Calculated properties

compound, symmetry, case, lab value, functional, remark, result
Sb2Ga2Al3As7, R3m, -, -, GFN1-xTB (tight binding), -, mean atomic volume 24.3 Å³ per atom
NaLiGa2Te4, I-4, -, -, DFT (PBEsol), -, E_f -0.54 eV per atom
La3SbBiAs, C2/c, at 0.5 GPa, -, HSE06 hybrid DFT, -, DOS within ~0.4 eV of E_F 0.100 states/eV per atom
Y2BiSbTe6, Pm, -, -, r2SCAN meta-GGA, -, ρ_calc 6.319 g/cm^3; average nearest-neighbor distance 3.011 angstrom; unit-cell parameter a 8.398 angstrom; lattice parameter b 4.466 angstrom; c-axis lattice parameter 8.946 angstrom; β (conventional cell) 93.81 deg
ScRh2Si2, I4/mmm, -, -, SCAN, -, mean atomic volume 15.2 Å³ per atom
HfWTi2Si4, Pmm2, -, -, HSE06 hybrid DFT, -, DOS within ~0.2 eV of E_F 0.367 states/eV per atom
BaZnIn3, I4mm, -, -, r²SCAN+SOC, -, mean atomic volume 27.4 Å³ per atom
BaAuH3, R3m, -, -, HSE06 hybrid DFT, -, unit-cell parameter a 5.858 angstrom; c-axis lattice parameter 8.303 angstrom; ρ_calc 6.809 g/cm^3; average nearest-neighbor distance 1.933 angstrom
GeTe (germanium telluride), Cmcm, -, GeTe (Fm-3m): volume = 26.81 Å³/atom (diffraction), r²SCAN+D3(BJ), -, mean atomic volume 30.9 Å³ per atom
Ti3Pt2Au, P4/mmm, -, -, DFT (PBEsol), -, min. optical phonon freq. at Γ (imag. as negative) 70.14 cm-1
Ba4AuZn, P4/mmm, -, -, HSE06 hybrid DFT, -, theoretical energy gap 0.00 eV
ZrVGe, P4/nmm, -, -, PET-OMat-S (machine-learned potential), -, mean atomic volume 17.0 Å³ per atom
KAgF6, R-3m, at 6 GPa, -, DFT (PBEsol), doubtful, ε_s 5.2
BeCu2SnTe4, I-4, -0.8% uniaxial strain along [100], -, MACE-MPA-0 (machine-learned potential), -, strain energy 0.208 meV atom⁻¹; stress along the uniaxial loading direction (positive for tension) -0.299 GPa
LaBr2I, R-3m, -, -, DFT-LDA, -, mean atomic volume 31.5 Å³ per atom
Ta5VCN2, P3m1, -, -, DFT (PBEsol), -, single-crystal elastic constant C44 120.8 GPa; VRH Poisson's ratio 0.290; polycrystalline longitudinal sound velocity 5.621 km s⁻¹; polycrystalline shear wave velocity 3.055 km s⁻¹; Θ_D (elastic) 432.8 K
La2MgZnN, P4/mmm, at 3 GPa, -, DFT (PBEsol), -, mean atomic volume 21.1 Å³ per atom
H5NBr2, Imm2, at 6 GPa, -, vdW-DF3-opt2, -, mean atomic volume 12.4 Å³ per atom
B2CO, I-42d, -, -, RPA@r²SCAN, -, E_f -1.02 eV per atom
GaAl4N5, I-4, -, -, DFT (PBEsol), -, E_f -1.32 eV per atom
Sc3Zn2Ge, P-3m1, -, -, HSE06 hybrid DFT, -, theoretical energy gap 0.00 eV
W, Im-3m, "+1% uniaxial strain along [111], other dimensions held", "unstrained W (Im-3m): resistivity = 5.5 μΩ cm (bulk value), electron–phonon coupling constant = 0.26 (femtosecond pump-probe reflectivity); unstrained W (bcc, Im-3m): resistivity = 5.65 μΩ cm (300 K)", DFT (PBEsol), -, e-ph resistivity at 300 K (I ∥ ab) 5.297 μΩ·cm; phonon-limited resistivity along the c axis at 300 K 5.349 μΩ·cm; total EPC strength λ 0.301; electron mean free path (EMFP) at 300 K 16.94 nm
antiperovskite Sc3InN, -, -, -, DFT (PBEsol), -, VRH Poisson's ratio 0.191; polycrystalline longitudinal sound velocity 6.790 km s⁻¹; polycrystalline shear wave velocity 4.195 km s⁻¹; Θ_D (elastic) 533.6 K
L21 CrCo2Al, -, -1% biaxial strain in the (001) plane, -, r2SCAN meta-GGA, -, DOS within ~0.2 eV of E_F 0.627 states/eV per atom; average v_F 2.025 10⁵ m/s; spin polarization near the Fermi level 92.92 %; maximum atom-resolved spin moment 1.572 μ_B; strain energy 2.032 meV atom⁻¹; ⟨σ_∥⟩ (tension positive) -2.808 GPa